Calculated properties

## CGe3Si3Sn(11-20) (R3m, no. 160), 7.6 Å thick layer
HISS results
remark: doubtful: this k-mesh is coarse for a metal
electron affinity: 4.71 eV

## 2H delafossite silver aluminum oxide, Nb_Al center, sublattice concentration 1/8
DSH results
calculated occupied-unoccupied gap: 1.688 eV

## GeRh2SiZn4 (P-6m2, no. 187), Au_Rh center (next to 3 Ge and 8 Zn), sublattice concentration 1/8
PBEsol results
substitution energy: 1.45 eV

## Ag5CaLa4 (P4/mmm, no. 123)
PBEsol results
near-Fermi-level density of states (DOS, window half-width ≈ 0.2 eV): 1.006 states/eV per atom

## Ag6Mg5Y (P2/m, no. 10)
r²SCAN results
V/N: 19.2 Å³/atom

## C2HfN2Ti7 (Pmm2, no. 25), Si_C center (site 2 of 2), sublattice concentration 1/8
r²SCAN results
substitution energy: 2.85 eV

## MgGa5 (R32), neutral Ga-on-Mg antisite, 24-atom cell
OFR2 results
near-Fermi-level density of states (DOS, window half-width ≈ 0.4 eV): 0.369 states/eV per atom

## Ga2In9Mg (P4/mmm, no. 123), V_In^{0} center (site 3 of 4), 24-atom simulation cell, with respect to the elemental phases
LDA results
remark: doubtful: it includes the strain energy of another functional's geometry
formation energy: 0.71 eV

## Ag2Te2Se (C2/m), (100) surface, 13.8 Å film
HSE06 results
electron work function: 5.27 eV

## Pb3SSe3Sn (Amm2, no. 38), Se_i^{0} center, cell size N_atoms = 32
HSE06 results
remark: doubtful: the cells may differ in a second way, such as a distortion that only some of them made, so their differences needn't come from the stated change
calculated largest gap near E_F: 0.296 eV
calculated occupied-unoccupied gap: 0.296 eV

## BrCoSe (C2/m, no. 12)
PBEsol+DMFT results
largest screened d-shell local moment in the paramagnetic phase: 0.044 μB
largest instantaneous d-shell magnetic moment: 1.336 μB

## SeSi2 (Cmcm, no. 63), freestanding sheet, 2L
r²SCAN results
valence band maximum below the vacuum level: 4.80 eV

## alpha-vanadia (Pmmn, no. 59), Mn_V center, 25% Mn-doped
r²SCAN results
remark: doubtful
maximum local spin moment: 1.651 μB

## silicon dioxide (SiO2) (C2/c, no. 15), substitutional vanadium impurity at the silicon site (site 1 of 2), 8.33% V-doped
PBEsol results
M_tot per cell: 1 μB
maximum local spin moment: 0.749 μB

## WV2IrO8 (Imm2)
vdW-DF-C09 results
remark: doubtful: it includes the strain energy of another functional's geometry
E_f: -2.18 eV per atom

## K4O5Rh (I4, no. 79), Cu_i^{0} center, 30-atom simulation cell, with respect to the elemental phases
r²SCAN results
formation energy: 0.72 eV

## Hg2Mo2O7 (P-1, no. 2), K_Hg center (site 2 of 2), sublattice concentration 1/8
r²SCAN results
M_tot per cell: 1 μB
maximum local spin moment: 0.216 μB

## Cd5HgSe6 (Cm, no. 8)
r2SCAN+D4 results
calculated largest gap near E_F: 0.773 eV
calculated occupied-unoccupied gap: 0.773 eV

## Al5Co2 (P6_3/mmc, no. 194), Au_Al center (next to 6 Al and 6 Co), sublattice concentration 1/20
HSE06 results
remark: doubtful: the average over energy may be far from the value at the Fermi level itself, and can even change the other way
near-Fermi-level density of states (DOS, window half-width ≈ 0.4 eV): 0.243 states/eV per atom

## β-CCuNS (P6_3mc, no. 186)
M05-2X results
calculated largest gap near E_F: 6.131 eV
calculated occupied-unoccupied gap: 6.131 eV
experiment: band gap = 3.6 eV

## Mo2N4TaW (C2, no. 5), V_Mo^{0} center (site 2 of 2), 24-atom simulation cell, with respect to the elemental phases
PBEsol results
formation energy: -0.96 eV

## In2Ga2N3As (R3m), (11-20) surface, 3.5 Å film
r2SCAN+D3(BJ)-ATM results
electron affinity: 3.69 eV

## Rh4Ni (C2/m)
PBEsol results
near-Fermi-level density of states (DOS, window half-width ≈ 0.4 eV): 1.471 states/eV per atom
spin polarization near the Fermi level: -6.69 %
polycrystalline shear modulus in the Voigt-Reuss-Hill approximation: 156.4 GPa
Hill-averaged Young's modulus: 395.4 GPa
maximum local spin moment: 0.457 μB
Poisson's ratio (Voigt–Reuss–Hill average): 0.264

## CGe3Si6(11-20) (R3m, no. 160), 5.6 Å thick layer
HSE06 results
calculated band-gap energy: 0.00 eV

## Au5Ca4Si3 (Cm, no. 8), Sn_Si center (site 3 of 3), sublattice concentration 1/9
r²SCAN results
near-Fermi-level density of states (DOS, window half-width ≈ 0.4 eV): 0.303 states/eV per atom

## Al5MnRh6(010) (Cmmm, no. 65), 18.9 Å thick layer
MACE-MPA-0 (machine-learned potential) results
specific surface energy: 1.96 J m⁻²

## disilicon carbide (Si2C) (I4_1/amd, no. 141), (110) face, 6.9 Å thick layer
HSE06 results
calculated band-gap energy: 0.00 eV

## CSSe2Tl2 (Cc, no. 9)
r²SCAN results
remark: doubtful
average electron effective mass: 1.47 m_0

## Pd3AgCu2Au2In4 (P3m1)
SevenNet-0 (machine-learned potential) results
ω_max(Γ) of the simulation cell: 155.7 1/cm

## Mg4Pd5Sn6 (Cm, no. 8), Ag_Mg center (site 3 of 4), sublattice concentration 1/12
r²SCAN results
lattice parameter a: 7.733 angstrom
b-axis length: 4.474 angstrom
unit cell dimension c: 18.50 angstrom
average distance from the impurity site to the 4 nearest atoms: 2.766 angstrom
per-atom volume change ΔV/V_0: -0.122 %

## B4Mo2Zr (C2/m, no. 12), W_Mo center, sublattice concentration 1/10
HSE06 results
substitution energy: 0.19 eV

## cobalt(II) pyrophosphate (Co2P2O7) (P2_1/c, no. 14)
M05-2X results
remark: not the ground state
calculated largest gap near E_F: 9.632 eV
calculated occupied-unoccupied gap: 9.632 eV
maximum local spin moment: 2.819 μB